## B<sub>4</sub>N<sub>3</sub>As [Pmm2, no. 25]
MACE-MPA-0 (machine-learned potential) results
remark: doubtful: it includes the strain energy of another functional's geometry
energy of formation: -0.32 eV/atom

## PtS<sub>2</sub>, sheet
PBEsol results
electron affinity: 4.54 eV

## Sn<sub>3</sub>GeO<sub>4</sub> [Cm, no. 8]
r2SCAN results
remark: doubtful: it includes the strain energy of another functional's geometry
energy of formation: -1.18 eV/atom

## Sn<sub>3</sub>SSe<sub>2</sub> [P-3m1, no. 164], under 4.5 GPa pressure
SCAN results
remark: without LO-TO splitting
top optical phonon: 201 cm-1

## tetragonal Bi6AlIn5 [P-4m2, #115]
LDA results
bulk modulus: 42 GPa

## Ga<sub>7</sub>P<sub>4</sub>As<sub>2</sub>Sb [R3m, no. 160], -0.75% strain applied along the [0001] axis
PBE results
lattice constant a: 4.018 Å
lattice constant c: 68.42 Å
density: 4.600 g/cm³
mean distance to the nearest neighbour: 2.416 Å
shortest distance from Sb to its first shell of neighbours: 2.567 Å
longest distance from Sb to its first shell of neighbours: 2.663 Å

## auricupride (AuCu<sub>3</sub>), under biaxial strain of +1.6% in the (001) plane
rSCAN results
remark: doubtful
mean Fermi velocity: 9.022 10⁵ m/s

## delafossite CuInO<sub>2</sub>
r2SCAN results
lattice constant a: 3.307 Å
lattice constant c: 17.32 Å
density: 6.388 g/cm³
mean distance to the nearest neighbour: 1.917 Å
measured: a = 3.29, c = 17.39 Å (3-layer polytype, powder)

## NaAu [Fd-3m], on the lattice of NaIn
PBEsol results
remark: without LO-TO splitting
top optical phonon: 192 cm-1

## Al2Rh [P4/mmm], +6.75% shear strain between [100] and [001]
PET-OMat-S (machine-learned potential) results
energy relative to the unstrained cell: 13.59 meV/atom
shear stress: 3.781 GPa

## CuZnO<sub>2</sub> [P3m1, no. 156]
LDA results
volume: 11.0 Å³/atom

## cubic double perovskite Sr<sub>2</sub>MgWO<sub>6</sub>, under biaxial strain of +3.6% in the (001) plane
PBE results
calculated smallest direct gap: 2.885 eV
measured: unstrained Sr2MgWO6 (I4/m): band gap 3.6 eV (powder, diffuse reflectance)